Ti2AlN (space group P63/mmc), -1% uniaxial strain along [1-100]
functional: HSE
remark: without LO-TO splitting
highest optical phonon frequency at Γ: 631 cm-1

SnSi5 (space group I-4m2), +3% uniaxial strain along [001]
functional: GFN1-xTB (tight binding)
strain energy: 5.173 meV per atom
σ (uniaxial, tension positive): 2.417 GPa

Ti3Ru2Cu intermetallic (space group P4/mmm, no. 123)
functional: GGA-PBEsol
B_0: 196 GPa

CH2N4 (space group P1, no. 1)
functional: PET-OMAD-S+D3(BJ) (machine-learned potential)
ΔE_f: 0.0 eV/atom
experimental value: formation enthalpy 236 kJ/mol (quoted from the NIST WebBook)

magnesium copper tin selenide (MgCu2SnSe4) (space group I-4, no. 82)
functional: B3LYP
calculated minimum direct band gap: 1.266 eV

RbKAuSb (space group P21/m)
functional: r2SCAN+D4
calculated minimum direct band gap: 1.218 eV

GaTaO4 (space group Cmmm), +3% uniaxial strain along [010]
functional: vdW-DF2
calculated bandgap: 1.9 eV
experimental value: unstrained GaTaO4 (P2/c): band gap 4.61 eV (powder, diffuse reflectance)

KBaSrO6I (space group R3)
functional: GGA-PBEsol
B_0: 47 GPa

AlBAsSb (space group Pmm2, no. 25), (001) plane strained biaxially by +1%
functional: r²SCAN
unit-cell edge length a: 3.848 Å
unit cell dimension b: 3.898 Å
unit cell dimension c: 5.631 Å
crystallographic density D_x: 4.610 g cm⁻³
mean nearest-neighbour distance: 2.311 Å
minimum distance from As to its nearest neighbors: 2.240 Å

Y2Ru2Zn intermetallic (space group Immm, no. 71), under +1.2% shear between [010] and [100]
functional: r²SCAN
lowest optical phonon frequency at Γ (imaginary shown as negative): 105.0 cm-1

InAl5P3Sb3 (space group P3m1, no. 156)
functional: HSE
calculated minimum direct band gap: 0.289 eV

CrB-type YGe
functional: r²SCAN
average volume per atom: 23 Å^3/atom